Calculated properties

We ran HSE06 hybrid DFT on RbBrF2 [R-3m] (-2.25% (0001) biaxial strain, out-of-plane dimension fixed) and found that its calculated energy band gap is 4.59 eV.
When Sc2Mn2Ni3Rh [Fmmm] is calculated with optB86b-vdW (remark: doubtful: it includes the strain energy of another functional's geometry), the formation energy from the elements is -0.34 eV atom⁻¹.
When HfTa3CN3 [Pm-3m] is calculated with HSE06 hybrid DFT, the near-Fermi-level density of states (DOS, window half-width ≈ 0.2 eV) is 0.376 states/eV per atom, the Hill-averaged shear modulus GH is 169.0 GPa, the aggregate Young's modulus Y (VRH) is 435.1 GPa, the elastic modulus C11 is 688.0 GPa, the elastic modulus C12 is 167.1 GPa and the elastic modulus C44 is 125.7 GPa.
When Ba2V3O9 [P21] (-1% biaxial strain in the (001) plane) is calculated with r2SCAN meta-GGA, the maximum atom-resolved spin moment is 0.768 μ_B, the strain energy per atom is 1.126 meV/atom and the average in-plane stress (σxx + σyy)/2 (tensile > 0) is -1.237 GPa.
When Cs2NaRhF6 [Fm-3m] is calculated with r2SCAN meta-GGA, the frequency of the lowest Γ-point optical mode (negative values denote imaginary frequencies) is 77.00 1/cm, the average electronic part of the relative permittivity is 2.484, the directionally averaged long-wavelength refractive index is 1.576 and the Δn (ne − no) is 0.000.
We ran DFT (PBEsol) on rock-salt thallous bromide [Fm-3m] and found that its mean atomic volume is 35.3 A^3/atom. Experiment gives TlBr (Pm-3m) a volume of 31.52 Å³/atom (diffraction).
We ran SevenNet-l3i5 (machine-learned potential) on Hf3TiC2N2 [P-6m2] (remark: without LO-TO splitting) and found that its ω_max(Γ) is 682 1/cm.
When ordered Hf0.75Ti0.25O2 [C2/m] is calculated with HSE06 hybrid DFT, the frequency of the lowest Γ-point optical mode (negative values denote imaginary frequencies) is 76.40 1/cm.
We ran DFT (PBEsol) on Ga2Al2PAs3 [Amm2] (remark: without LO-TO splitting) and found that its ω_max(Γ) is 407 1/cm.
We ran SevenNet-l3i5 (machine-learned potential) on half-Heusler LiZnAs [F-43m] (+2% uniaxial strain along [110], other dimensions held) and found that its strain energy per atom is 2.099 meV/atom and its σ_uniaxial (tensile > 0) is 1.861 GPa.
When Cd3HgSTe3 [P3m1] (under uniaxial strain of -1% in the [11-20] direction) is calculated with r2SCAN meta-GGA, the strain energy per atom is 0.406 meV/atom and the σ_uniaxial (tensile > 0) is -0.400 GPa.
When Ta2NbRu [Fm-3m] is calculated with r2SCAN meta-GGA, the near-Fermi-level density of states (DOS, window half-width ≈ 0.2 eV) is 0.610 states/eV per atom, the average electron speed at the Fermi level is 4.873 10⁵ m/s, the Hill-averaged shear modulus GH is 92.82 GPa, the aggregate Young's modulus Y (VRH) is 245.9 GPa, the elastic modulus C11 is 400.5 GPa and the elastic modulus C12 is 150.1 GPa.
We ran SevenNet-l3i5 (machine-learned potential) on Ti2NbMoN2 [P4mm] (remark: doubtful: it relaxed to a cell whose proportions differ from the given one's by over 8%) and found that its highest Γ-point phonon frequency of the simulation cell is 593.4 1/cm and its ΔH_mix relative to TiMoN (P4/nmm) and TiNbN (P4/nmm) is 78.78 meV/atom.
We ran r2SCAN meta-GGA on bismuth pyrostannate [C2/m] and found that its formation energy from the elements is -1.42 eV atom⁻¹.
When BaGaAlSe4 [P4/nbm] (-0.75% biaxial strain parallel to (001)) is calculated with HSE06 hybrid DFT, the a-axis length is 8.059 angstrom, the c-axis length is 6.256 angstrom, the ρ_calc is 4.495 g/cm3, the average nearest-neighbor distance ⟨dNN⟩ is 2.545 angstrom, the minimum first-shell distance around Al is 2.399 angstrom and the distance from Al to its farthest first-shell neighbor is 2.399 angstrom.
We ran HSE12s on ordered Sc0.75Al0.25N [I4/mmm] and found that its calculated energy band gap is 1.58 eV.